compound	symmetry	functional	cell volume per atom [Å³/atom]	experimental value
BeAl2SiN4	C2221	r²SCAN	9.7	-
zinc monoxide	No. 65	r²SCAN	11.2	ZnO (P63mc): volume 11.90 Å³/atom (293 K, diffraction)
Ni2ZnGa	No. 4	r²SCAN	12.1	-
BaCd2ZnTe4	No. 121	r2SCAN+rVV10	32.6	-
RbAlAs2S5	No. 1	r²SCAN	26.8	-
beta-indium(II) selenide	-	r²SCAN	30.9	-
CuTa16Mo7O48	No. 12	r2SCAN+U	11.9	-
LiCuSiS3	No. 136	r2SCAN+rVV10	20.1	-
ScHf2IrGeSi	No. 63	r²SCAN	18.2	-
Co3(HPO3)2(OH)2	R-3m	r2SCAN+U+rVV10	10.7	-
TlCd2O2(BO3)	No. 12	r²SCAN	12.8	-
BiCuCl4	No. 14	r²SCAN	27.8	-